Relaxed structures from a DFT study of interstitial As in ZnTe (F-43m)

They can include metastable forms and reference structures, such as a clean host or a free molecule. Learned potentials proposed many of the starting structures, and made any amorphous part.

A periodic cell (AsTe27Zn27, atomic moments summing to 0.5 μB), relaxed in HSE06 with forces of up to 0.10 eV/Å left:
55
Lattice="9.1221 0 -9.1221 0 9.1221 -9.1221 9.1221 9.1221 0" pbc="T T T"
Te 13.727 13.648 -16.759
Te 10.702 10.695 -16.68
Te 16.663 16.707 -16.652
Zn 12.216 15.168 -15.249
Te 16.78 13.651 -13.758
Te 13.782 16.672 -13.773
Te 10.662 7.575 -13.709
Te 7.617 10.627 -13.687
Te 13.717 10.596 -13.717
Te 10.688 13.608 -13.746
Zn 9.149 9.105 -12.182
Zn 6.077 12.133 -12.178
Zn 12.209 12.124 -12.18
Zn 9.191 15.16 -12.228
Zn 15.277 15.161 -12.232
As 11.639 16.209 -11.633
Te 10.655 4.561 -10.656
Te 7.62 7.574 -10.675
Te 10.675 10.613 -10.666
Te 16.691 10.697 -10.714
Te 7.609 13.618 -10.71
Te 13.794 13.592 -10.696
Te 13.71 7.577 -10.646
Te 4.576 10.64 -10.648
Te 9.815 16.369 -9.818
Zn 6.098 9.095 -9.156
Zn 9.146 12.158 -9.152
Zn 12.273 15.146 -9.241
Zn 6.137 15.165 -9.162
Zn 6.104 3.021 -9.108
Zn 9.136 6.08 -9.129
Zn 12.183 9.105 -9.129
Zn 8.923 0.339 -8.937
Te 4.568 7.568 -7.651
Te 7.617 4.548 -7.611
Te 10.668 7.574 -7.61
Te 7.626 10.607 -7.643
Te 13.708 10.621 -7.618
Te 10.732 13.618 -7.638
Zn 9.202 15.164 -6.152
Zn 6.092 0.031 -6.077
Zn 3.079 3.017 -6.095
Zn 9.108 3.031 -6.081
Zn 6.098 6.073 -6.095
Zn 3.069 9.076 -6.095
Zn 9.131 9.097 -6.114
Zn 6.112 12.126 -6.112
Te 4.578 4.544 -4.577
Te 7.638 7.576 -4.566
Te 10.626 10.666 -4.62
Zn 3.082 0.162 -3.13
Zn 0.034 3.073 -3.071
Zn 3.066 6.075 -3.057
Zn 6.095 9.076 -3.055
Zn 3.067 3.058 -0.031

A periodic cell (AsTe27Zn27, charge +1), relaxed in HSE06:
55
Lattice="9.1221 0 -9.1221 0 9.1221 -9.1221 9.1221 9.1221 0" pbc="T T T"
Te 10.466 10.658 -16.733
Te 13.643 13.701 -16.722
Te 16.589 16.754 -16.75
Zn 18.009 15.163 -15.227
Zn 9.058 12.201 -15.099
Te 7.437 10.746 -13.685
Te 10.608 13.732 -13.683
Te 13.655 16.741 -13.68
Te 13.78 10.783 -13.61
Te 16.65 13.643 -13.639
Te 10.206 7.588 -13.511
Zn 9.122 3.057 -12.164
Zn 6.048 6.116 -12.161
Zn 12.077 6.172 -12.198
Zn 12.091 12.243 -12.152
Zn 8.959 9.411 -12.086
Te 7.697 7.581 -10.72
Te 13.611 7.67 -10.692
Te 4.565 10.667 -10.676
Te 16.67 10.695 -10.674
Te 13.644 13.724 -10.651
Te 10.659 4.542 -10.639
Te 10.616 10.743 -10.612
Te 7.555 13.758 -10.649
Te 10.619 16.79 -10.633
Zn 6.317 9.277 -9.323
Zn 15.094 6.126 -9.167
Zn 18.092 9.133 -9.188
Zn 9.164 6.09 -9.118
Zn 3.028 6.185 -9.108
Zn 12.129 9.18 -9.128
Zn 3.085 12.144 -9.118
Zn 15.152 12.202 -9.144
Zn 9.119 12.312 -9.11
Te 5.032 7.479 -7.936
Te 7.665 4.502 -7.648
Te 10.637 7.633 -7.612
Te 7.653 10.717 -7.622
Te 13.626 10.707 -7.613
Te 10.623 13.802 -7.563
As 1.946 8.222 -6.773
Zn 4.031 9.049 -6.153
Zn 2.991 3.099 -6.087
Zn 6.224 6.026 -6.096
Zn 12.136 6.123 -6.084
Zn 9.133 9.165 -6.096
Zn 15.11 9.166 -6.098
Zn 6.107 12.22 -6.137
Te 4.488 4.699 -4.626
Te 7.618 7.637 -4.577
Te 10.634 10.675 -4.568
Zn 12.145 9.154 -3.059
Zn 5.966 3.208 -3.046
Zn 9.109 6.144 -3.022
Zn 6.104 9.137 -3.038

A periodic cell (AsTe27Zn27, charge +2, atomic moments summing to 0.6 μB), relaxed in HSE06:
55
Lattice="9.1221 0 -9.1221 0 9.1221 -9.1221 9.1221 9.1221 0" pbc="T T T"
Te 10.578 10.656 -16.707
Te 13.664 13.694 -16.702
Te 16.61 16.746 -16.747
Zn 15.226 12.207 -15.214
Zn 17.996 15.117 -15.205
Te 7.486 10.713 -13.707
Te 10.621 13.741 -13.686
Te 13.664 16.737 -13.684
Te 13.746 10.761 -13.569
Te 16.651 13.646 -13.6
Te 10.325 7.578 -13.542
Zn 12.167 6.106 -12.177
Zn 6.053 6.15 -12.142
Zn 8.984 9.383 -12.078
Zn 12.081 12.271 -12.127
Te 7.679 7.6 -10.678
Te 13.626 7.653 -10.666
Te 4.586 10.653 -10.703
Te 16.669 10.701 -10.655
Te 7.569 13.732 -10.652
Te 10.639 4.562 -10.644
Te 10.628 10.733 -10.605
Te 13.678 13.716 -10.642
Te 10.623 16.777 -10.649
Zn 6.278 9.272 -9.272
Zn 15.121 6.093 -9.172
Zn 18.107 9.122 -9.216
Zn 12.138 15.239 -9.175
Zn 6.043 3.081 -9.103
Zn 9.164 6.109 -9.1
Zn 12.135 9.172 -9.12
Zn 9.108 12.283 -9.106
Te 4.833 7.573 -7.83
Te 7.634 4.557 -7.633
Te 10.646 7.636 -7.605
Te 7.641 10.711 -7.592
Te 13.635 10.693 -7.612
Te 10.631 13.78 -7.557
As 1.759 8.051 -6.913
Zn 3.775 9.454 -6.386
Zn 3.014 3.079 -6.075
Zn 6.168 6.086 -6.075
Zn 12.146 6.127 -6.089
Zn 9.141 9.163 -6.09
Zn 15.114 9.165 -6.094
Zn 9.052 3.118 -5.978
Te 4.527 4.65 -4.621
Te 7.617 7.644 -4.576
Te 10.642 10.669 -4.565
Zn 6.024 3.163 -3.065
Zn 12.156 9.15 -3.069
Zn 0.017 3.035 -3.036
Zn 9.093 6.125 -3.031
Zn 6.109 9.103 -3.026
Zn 3.169 3.109 -0.1

A periodic cell (AsTe27Zn27, charge -1), relaxed in DD-RSH-CAM with forces of up to 0.13 eV/Å left:
55
Lattice="9.1221 0 -9.1221 0 9.1221 -9.1221 9.1221 9.1221 0" pbc="T T T"
Te 13.796 13.644 -16.844
Te 10.693 10.669 -16.695
Te 16.573 16.701 -16.578
Zn 12.3 15.18 -15.349
Zn 9.117 12.148 -15.208
Te 10.739 13.575 -13.848
Te 16.844 13.638 -13.803
Te 10.647 7.565 -13.706
Te 7.596 10.603 -13.7
Te 13.703 10.598 -13.71
Te 13.685 16.619 -13.685
Zn 15.345 15.175 -12.304
Zn 9.415 15.336 -12.314
Zn 9.122 9.112 -12.168
Zn 6.088 12.152 -12.168
Zn 12.17 12.157 -12.169
As 11.569 16.222 -11.57
Te 7.704 13.61 -10.811
Te 10.647 4.528 -10.654
Te 7.607 7.562 -10.664
Te 13.696 7.566 -10.655
Te 10.661 10.599 -10.665
Te 16.686 10.669 -10.696
Te 13.845 13.573 -10.741
Te 4.621 10.669 -10.605
Te 9.672 16.288 -9.679
Zn 12.309 15.332 -9.419
Zn 6.237 15.189 -9.272
Zn 9.126 6.069 -9.126
Zn 6.088 9.108 -9.119
Zn 12.165 9.112 -9.12
Zn 15.204 12.147 -9.121
Zn 3.047 12.163 -9.122
Zn 9.129 12.16 -9.128
Zn 8.957 0.298 -8.961
Te 10.805 13.611 -7.71
Te 7.604 4.527 -7.612
Te 4.556 7.561 -7.638
Te 10.655 7.563 -7.613
Te 7.626 10.606 -7.619
Te 13.693 10.604 -7.604
Zn 9.27 15.186 -6.239
Zn 6.084 6.072 -6.083
Zn 3.044 9.107 -6.085
Zn 9.124 9.109 -6.08
Zn 12.162 12.148 -6.09
Zn 6.085 12.154 -6.087
Zn 15.07 9.12 -5.953
Te 4.566 4.524 -4.574
Te 7.63 7.563 -4.563
Te 10.657 10.62 -4.567
Zn 9.125 12.156 -3.052
Zn 3.044 6.07 -3.047
Zn 6.084 9.106 -3.046
Zn 3.039 0.157 -2.911

A periodic cell (AsTe27Zn27, atomic moments summing to 0.6 μB), relaxed in DD-RSH-CAM:
55
Lattice="9.1221 0 -9.1221 0 9.1221 -9.1221 9.1221 9.1221 0" pbc="T T T"
Te 13.717 13.646 -16.756
Te 10.712 10.671 -16.692
Te 16.691 16.701 -16.679
Zn 9.12 12.149 -15.21
Zn 12.183 15.194 -15.222
Te 10.709 13.578 -13.774
Te 13.807 16.653 -13.797
Te 10.664 7.573 -13.697
Te 7.623 10.618 -13.697
Te 13.713 10.603 -13.706
Te 16.761 13.653 -13.711
Zn 9.258 15.186 -12.304
Zn 6.101 6.07 -12.173
Zn 9.131 9.115 -12.17
Zn 12.174 12.146 -12.166
Zn 6.089 12.152 -12.165
As 11.689 16.187 -11.673
Te 10.664 4.535 -10.656
Te 7.624 7.573 -10.657
Te 13.708 7.573 -10.654
Te 4.577 10.614 -10.668
Te 10.665 10.611 -10.658
Te 16.7 10.67 -10.701
Te 7.633 13.64 -10.72
Te 13.79 13.569 -10.693
Te 9.858 16.325 -9.858
Zn 12.308 15.185 -9.259
Zn 6.092 3.025 -9.115
Zn 9.133 6.074 -9.127
Zn 6.092 9.115 -9.129
Zn 12.174 9.116 -9.129
Zn 3.059 12.16 -9.138
Zn 9.132 12.165 -9.129
Zn 6.1 15.188 -9.135
Zn 8.97 0.301 -8.968
Te 7.625 4.534 -7.615
Te 4.577 7.573 -7.635
Te 10.667 7.575 -7.614
Te 7.623 10.618 -7.626
Te 13.706 10.613 -7.611
Te 10.732 13.643 -7.631
Zn 6.096 0.007 -6.09
Zn 3.053 3.036 -6.091
Zn 6.091 6.072 -6.085
Zn 3.052 9.105 -6.082
Zn 9.129 9.112 -6.094
Zn 6.094 12.155 -6.089
Zn 9.144 15.19 -6.096
Te 4.584 4.534 -4.575
Te 7.644 7.575 -4.569
Te 10.615 10.671 -4.629
Zn 3.057 0.151 -3.187
Zn 0.012 3.043 -3.05
Zn 3.053 6.073 -3.047
Zn 6.088 9.106 -3.048

A periodic cell (AsTe27Zn27, charge +1), relaxed in DD-RSH-CAM:
55
Lattice="9.1221 0 -9.1221 0 9.1221 -9.1221 9.1221 9.1221 0" pbc="T T T"
Zn 12.171 12.17 -18.239
Te 10.407 10.702 -16.767
Te 13.695 13.731 -16.773
Te 16.622 16.79 -16.792
Zn 15.193 12.185 -15.216
Zn 17.957 15.209 -15.208
Te 16.654 13.642 -13.651
Te 10.577 13.743 -13.745
Te 13.669 16.73 -13.687
Te 10.217 7.699 -13.583
Te 7.406 10.735 -13.633
Te 13.711 10.805 -13.584
Zn 12.011 6.233 -12.179
Zn 12.012 12.309 -12.156
Zn 15.192 15.213 -12.165
Zn 8.976 9.438 -12.021
Te 10.634 4.567 -10.651
Te 7.697 7.585 -10.734
Te 13.599 7.687 -10.721
Te 16.658 10.7 -10.714
Te 13.662 13.691 -10.659
Te 4.555 10.658 -10.636
Te 7.579 13.721 -10.648
Te 10.633 16.746 -10.647
Te 10.62 10.782 -10.546
Zn 15.18 6.208 -9.258
Zn 6.365 9.277 -9.284
Zn 3.039 6.1 -9.12
Zn 9.128 6.091 -9.122
Zn 12.154 9.141 -9.119
Zn 15.189 12.167 -9.126
Zn 9.124 12.326 -8.988
Te 5.048 7.439 -7.947
Te 7.665 4.489 -7.656
Te 10.635 7.619 -7.615
Te 7.649 10.713 -7.564
Te 13.66 10.676 -7.603
Te 10.636 13.83 -7.489
As 1.973 8.301 -6.837
Zn 4.095 9.117 -6.232
Zn 3.033 3.052 -6.081
Zn 6.224 5.949 -6.081
Zn 12.168 6.093 -6.096
Zn 9.128 9.127 -6.08
Zn 15.184 9.13 -6.085
Zn 8.981 3.048 -5.94
Te 4.445 4.717 -4.597
Te 7.591 7.613 -4.576
Te 10.643 10.655 -4.562
Zn 6.082 9.135 -3.054
Zn 3.039 0.008 -3.041
Zn 0.006 3.049 -3.049
Zn 5.923 3.201 -3.036
Zn 9.115 6.095 -3.039
Zn 8.978 9.128 -0.151

A periodic cell (AsTe27Zn27, charge +2, atomic moments summing to 0.7 μB), relaxed in DD-RSH-CAM with forces of up to 0.15 eV/Å left:
55
Lattice="9.1221 0 -9.1221 0 9.1221 -9.1221 9.1221 9.1221 0" pbc="T T T"
Te 16.636 16.792 -16.767
Te 10.559 10.682 -16.726
Te 13.671 13.672 -16.722
Zn 15.203 12.181 -15.203
Zn 17.955 15.19 -15.2
Te 7.485 10.771 -13.69
Te 10.587 13.752 -13.736
Te 13.681 16.727 -13.683
Te 16.663 13.643 -13.626
Te 10.329 7.641 -13.54
Te 13.724 10.809 -13.519
Zn 12.158 6.096 -12.163
Zn 12.02 12.32 -12.152
Zn 15.189 15.213 -12.162
Zn 8.972 9.433 -12.028
Te 7.691 7.584 -10.713
Te 13.658 7.621 -10.653
Te 4.62 10.609 -10.695
Te 16.668 10.709 -10.688
Te 10.64 4.551 -10.632
Te 10.677 10.722 -10.589
Te 7.587 13.702 -10.639
Te 13.669 13.709 -10.632
Te 10.636 16.749 -10.633
Zn 6.374 9.272 -9.269
Zn 6.073 3.047 -9.118
Zn 3.034 6.087 -9.122
Zn 9.132 6.091 -9.113
Zn 15.192 6.082 -9.128
Zn 12.163 9.128 -9.116
Zn 9.123 12.193 -9.115
Te 4.813 7.642 -7.827
Te 7.561 4.609 -7.662
Te 10.643 7.614 -7.605
Te 13.668 10.67 -7.602
Te 7.654 10.706 -7.549
Te 10.602 13.78 -7.531
As 1.778 8.104 -6.895
Zn 3.796 9.573 -6.397
Zn 6.062 0.018 -6.071
Zn 8.985 3.18 -6.062
Zn 6.09 6.096 -6.08
Zn 12.17 6.097 -6.087
Zn 9.128 9.122 -6.077
Zn 12.151 12.168 -6.084
Te 4.483 4.658 -4.628
Te 7.59 7.624 -4.561
Te 10.645 10.651 -4.554
Zn 3.039 0.004 -3.045
Zn 0.011 3.044 -3.043
Zn 5.944 3.196 -3.045
Zn 9.112 6.094 -3.035
Zn 6.08 9.114 -3.038
Zn 3.188 3.054 -0.142
Zn 8.981 9.127 -0.148
